Calculated properties

With r2SCAN+U, we obtain for Ca3LaFe4O12 (Pm) a La-site Vzz of -7.17 ×10²¹ V/m², an asymmetry parameter of the electric field gradient at La of 0.83, a La quadrupolar coupling constant CQ (absolute value) of 35.7 MHz and a frequency of the uppermost La NQR line of 7.08 MHz.
With r2SCAN, we obtain for Zr2Ni9Sn (P4/mmm) a density of states at the Fermi level with spin-orbit coupling of 0.16 per eV per atom.
Calculations on Y4PdAg2Ga (R-3m) with r2SCAN yield a L* value of 70, an a* coordinate in CIELAB color space of 5, a CIE 1976 b* coordinate of 0.00 and a chroma C* of 5.
Calculations on Mg6Ga5Bi (Cmmm) with r2SCAN yield a ρλ figure of merit along the worst transport axis of 11.3 ×10⁻¹⁶ Ω m².
Calculations on CaAgZn5 (Pnma) with r2SCAN yield a mean net atomic charge of Ca from Bader analysis of 1.37 e, a mean net atomic charge of Ag from Bader analysis of -0.50 e and a mean net atomic charge of Zn from Bader analysis of -0.17 e.
Calculations on BaNi2P2 (I4/mmm) with r2SCAN yield a mean Ba Bader volume of 25.2 Å3, a mean Ni Bader volume of 12.3 Å3 and a mean P Bader volume of 21.0 Å3.
Calculations on sodium azide (NaN3) (R-3m) with r2SCAN yield a minimum N–N interatomic distance of 1.17 angstrom and a minimum Na–N interatomic distance of 2.49 angstrom.
With r2SCAN, we obtain for Ti4SnO10 (P-1) an elastic modulus c45 of 0.6 GPa, an elastic modulus c46 of 5.0 GPa and an elastic modulus c56 of 17.4 GPa.
With HSE06, we obtain for Sc3In3TiSe8 (R-3m) a calculated electronic band gap of 0.00 eV.
With HSE06, we obtain for Au2B2Se3S (C2) a calculated Eg^dir of 1.83 eV, a calculated Eg^SOC of 1.76 eV and a calculated direct band gap with SOC of 1.76 eV.
With r2SCAN, we obtain for La3FeAu (C2/m) a 5d orbital population per La atom (occupied states) of 2.3, a mean energy of the filled lanthanum 5d states measured from the Fermi level of -1.49 eV, a 4f orbital population per La atom (occupied states) of 0.1, a mean energy of the filled lanthanum 4f states measured from the Fermi level of -1.33 eV, a 3d orbital population per Fe atom (occupied states) of 6.7 and a mean energy of the filled iron 3d states measured from the Fermi level of -2.40 eV.
Calculations on Sr2GaGe (Amm2) with r2SCAN yield an ε″ (interband, 0.5 eV) of 1.6, an ε″ (interband, 0.75 eV) of 6.9, an ε″ (interband, 1 eV) of 7.5, an ε″ (interband, 1.25 eV) of 12, an ε″ (interband, 1.5 eV) of 12 and an ε″ (interband, 2 eV) of 18.
Calculations on CsErSnI6 (P312) with r2SCAN+rVV10 yield an electron effective mass for density of states calculations of 2.6 m0, an electron effective density of states (Nc) at 300 K of 1.1e+20 cm⁻³, a CB1–CB2 separation of 0.18 eV, an effective mass (holes) of 4.5 m0, a mh* (DOS) of 4.7 m0 and an effective density of states in the valence band at 300 K of 2.6e+20 cm⁻³.
Calculations on RbKB2Br8 (R-3) with r2SCAN+rVV10 shifted to the HSE06 gap yield a direct absorption onset at α = 1 μm⁻¹ of 6.04 eV, a calculated optical absorption onset relative to Eg of 0.13 eV, a direct absorption onset at α = 10 μm⁻¹ of 6.31 eV, a linear absorption coefficient (direct transitions, 589 nm) of 0.00 per μm and an ideal solar cell efficiency for a 0.5 μm thick absorber with direct absorption only of 0.0 %.
With r2SCAN, we obtain for EuRu4Sb12 (Im-3) a Eu-site Vzz of 0.00 ×10²¹ V/m², a Ru-site Vzz of 5.89 ×10²¹ V/m², an asymmetry parameter of the electric field gradient at Ru of 0.00, a Ru quadrupolar coupling constant CQ (absolute value) of 65.6 MHz, a frequency of the uppermost Ru NQR line of 19.7 MHz and a Sb-site Vzz of -18.4 ×10²¹ V/m².
Calculations on AuSc6S4 (Cmcm) with r2SCAN yield a minimum Sc–S interatomic distance of 2.54 angstrom and a minimum Au–Sc interatomic distance of 2.80 angstrom.
Calculations on BiMnCr2O8 (Cmmm) with r2SCAN+U yield a plasma frequency ωp of 1.00 eV, a Fermi-surface rms average of vF of 1.62 ×10⁵ m/s, a λ × ρ0 of 86.3 ×10⁻¹⁶ Ω m², a plasma frequency along the direction where it is lowest of 0.49 eV, a maximum plasma energy ħω_p of 1.39 eV and a best-axis ρλ of 46.6 ×10⁻¹⁶ Ω m².
With r2SCAN+U, we obtain for Rb3Cu2ZnF9 (C2) a minimum Cu–F interatomic distance of 1.89 angstrom, a minimum Zn–F interatomic distance of 1.98 angstrom and a minimum Rb–F interatomic distance of 2.82 angstrom.
With r2SCAN, we obtain for GdBiO3 (R-3) a largest local spin moment inside an integration sphere of 6.85 μ_B.
With r2SCAN shifted to the HSE06 gap, we obtain for SrAuTeO6 (C2) a refractive index (589 nm, 19° from c) of 2.29, a principal refractive index at 589 nm (14° from b) of 2.47 and an index of refraction at 12° to the a-axis for a wavelength of 589 nm of 4.28.
With r2SCAN, we obtain for antiperovskite La3InC a mean net atomic charge of La from Bader analysis of 1.33 e, a mean net atomic charge of In from Bader analysis of -1.98 e and a mean net atomic charge of C from Bader analysis of -2.00 e.
With r2SCAN, we obtain for CuNiIO6 (P42nm) a mean Cu Bader volume of 7.7 Å3, a mean Ni Bader volume of 7.9 Å3, a mean I Bader volume of 8.9 Å3 and a mean O Bader volume of 11.4 Å3.
Calculations on Sr2Zn2Sb3 (C2/m) with r2SCAN+rVV10 yield a V/N of 28.5 Å^3/atom.
With r2SCAN, we obtain for Ni5AlSb (P4/mmm) a ΔEf of -0.27 eV atom⁻¹.
With r2SCAN, we obtain for Ba2RhPdIn4 (Amm2) an ε″ (interband, 0.5 eV) of 52, an ε″ (interband, 0.75 eV) of 39, an ε″ (interband, 1 eV) of 32, an ε″ (interband, 1.25 eV) of 24, an ε″ (interband, 1.5 eV) of 16 and an ε″ (interband, 2 eV) of 14.
Calculations on Mn5Fe5Si6 (Amm2) with r2SCAN yield a DOS(EF) of 0.55 per eV per atom.
With r2SCAN, we obtain for SrY(BO3)2 (R-3) an optical reflectivity R at 450 nm of 4 %, an optical reflectivity R at 550 nm of 2 %, an optical reflectivity R at 633 nm of 5 % and an optical reflectivity R at 650 nm of 5 %.
Calculations on Ti8Ge2Sb (C2/m) with r2SCAN yield a ρλ figure of merit along the worst transport axis of 37.0 ×10⁻¹⁶ Ω m².
Calculations on RbLi(NH2)2 (Pnma) with r2SCAN+rVV10 shifted to the HSE06 gap yield a direct absorption onset at α = 1 μm⁻¹ of 4.44 eV, a calculated optical absorption onset relative to Eg of 0.33 eV, a direct absorption onset at α = 10 μm⁻¹ of 6.38 eV, a linear absorption coefficient (direct transitions, 589 nm) of 0.00 per μm and an ideal solar cell efficiency for a 0.5 μm thick absorber with direct absorption only of 0.0 %.
With r2SCAN, we obtain for Mg2Ir (I4/mcm) an optical reflectivity R at 450 nm of 38 %, an optical reflectivity R at 550 nm of 42 %, an optical reflectivity R at 633 nm of 48 % and an optical reflectivity R at 650 nm of 48 %.
Calculations on Cs2GeS3 (C2/m) with r2SCAN+rVV10 yield an electron effective mass for density of states calculations of 2.2 m0, an electron effective density of states (Nc) at 300 K of 8.1e+19 cm⁻³, a CB1–CB2 separation of 0.46 eV, an effective mass (holes) of 3.6 m0, a mh* (DOS) of 3.5 m0 and an effective density of states in the valence band at 300 K of 1.6e+20 cm⁻³.
Calculations on double perovskite lanthanum zinc titanate with GW (G0W0@r2SCAN) yield a calculated Eg^dir of 5.01 eV, a quasi-particle pole strength at the valence band top of 0.77, a Z factor at the conduction band edge of 0.75, a calculated Eg^SOC of 5.00 eV and a calculated direct band gap with SOC of 5.00 eV. Experiment gives it a band gap of 3.9 eV (powder, diffuse reflectance).